Task: estimate the PET-OMAD-S (machine-learned potential) result for Pb3S2Se in No. 15.
Answer: bulk modulus 51 GPa

Q: What does PBEsol give for SrCaMgPAs in No. 36?
A: The electron effective mass is 0.32 electron masses.

Q: What does HSE06 give for AgCdAlTe3 in Cm (+1.6% biaxial strain in the (001) plane)?
A: The longest distance from Cd to its first shell of neighbours is 2.885 Å and the strain normal to the (001) plane is -1.708 %.

Q: What does LDA give for VRh8 in I4/mmm (at 9 GPa)?
A: The calculated band gap is 0.00 eV.

Task: estimate the HSE06 result for AuAl3In2Se8 in No. 81.
Answer: calculated band gap 1.40 eV

Q: What does vdW-DF3-opt1 give for 4Hb-TaS2 in P63/mmc (+1.5% biaxial strain in the (0001) plane)?
A: The volume is 19.1 Å³ per atom.
In the lab, unstrained TaS2 (Fmm2) shows a volume of 35.06 Å³/atom (diffraction).

Task: estimate the r2SCAN+D3(BJ) result for C4H10N2O4 in P212121 (at 4 GPa).
Answer: volume 6.9 Å³ per atom
As measured, C4H10N2O4 (P212121) at ambient pressure has a volume of 8.11 Å³/atom (diffraction).

Task: estimate the HSE06 result for NaBaHgBi in No. 216 ((111) in-plane biaxial strain of +1%).
Answer: volume 34.2 Å³ per atom

Q: What does PBEsol give for In4AlP4Sb in No. 44 (lattice fixed to that of In4AlAs4Sb)?
A: The shear modulus (Hill average) is 28.68 GPa, the Young's modulus (Hill average) is 69.96 GPa, the Poisson's ratio (Hill average) is 0.219, the longitudinal speed of sound in a polycrystal is 4.306 km/s, the transverse speed of sound in a polycrystal is 2.582 km/s and the elastic Debye temperature is 279.2 K.

Task: estimate the LDA result for WMo2SiN2 in No. 99.
Answer: calculated band gap 0.00 eV

Task: estimate the mTASK result for CsScTe2 in No. 194.
Answer: calculated band gap 1.97 eV

Q: What does r2SCAN give for Sc4PtAu2Ga in R-3m (on the lattice of Sc4PtCu2Ga)?
A: The mean distance to the nearest neighbour is 2.783 Å and the mean distance from the Au site to its 14 nearest neighbours is 3.031 Å.

Q: What does PBEsol give for CoPd2 in No. 12 (spin-polarized, FM)?
A: The bulk modulus is 205 GPa.

Q: What does PBEsol+DMFT give for corundum-type titanium(III) oxide in No. 167 (uniaxial [1-100] strain of +3%, laterally clamped)?
A: The calculated band gap is 0.00 eV.
Measurements on unstrained Ti2O3 (R-3c) find a band gap of 0.1 eV.

Q: What does PBEsol+DMFT give for Ba3NiO4 in No. 167?
A: The largest lasting moment of a d shell in the paramagnet is 1.883 μB and the largest instantaneous moment of a d shell is 1.927 μB.

Task: estimate the r2SCAN result for Ta2Mo5 in R-3m (+2% biaxial strain in the (10-10) plane, other dimensions held).
Answer: mean distance to the nearest neighbour 2.739 Å, shortest distance from Ta to its first shell of neighbours 2.765 Å and longest distance from Ta to its first shell of neighbours 3.233 Å

Task: estimate the PET-OMat-S (machine-learned potential) result for Sc4Ag2ZnAl in No. 166.
Answer: shear modulus (Hill average) 32.14 GPa, Young's modulus (Hill average) 84.46 GPa, elastic constant C11 133.3 GPa, elastic constant C12 54.58 GPa, elastic constant C13 39.61 GPa and elastic constant C33 147.3 GPa

Task: estimate the GFN1-xTB (tight binding) result for In5P4Sb in I-4m2 (+1.5% uniaxial strain along [001]).
Answer: energy relative to the unstrained cell 0.892 meV/atom and uniaxial stress, positive in tension 0.656 GPa

Q: What does HSE06 give for Ni2Ag2In5Bi in No. 156 ((0001) in-plane biaxial strain of -3%)?
A: The volume is 20.9 Å³ per atom.

Task: estimate the HSE06 result for NaAgBaMnV2O8 in No. 156.
Answer: largest spin moment on one atom 4.502 μB

Q: What does rev-vdW-DF2 give for C20H8N2S4 in No. 4 (P = 3 GPa)?
A: The electron effective mass is 6.49 electron masses.

Task: estimate the AM05 result for TaNi7 in No. 187 (remark: doubtful: it includes the strain energy of another functional's geometry).
Answer: formation energy -0.16 eV per atom

Task: estimate the SevenNet-l3i5 (machine-learned potential) result for Pd3In2 in No. 70.
Answer: volume 18.2 Å³ per atom

Task: estimate the PBEsol result for B2 TaMo (lattice fixed to that of MoW).
Answer: density of states within about 0.2 eV of the Fermi level 0.522 states/eV per atom and mean Fermi velocity 8.963 10⁵ m/s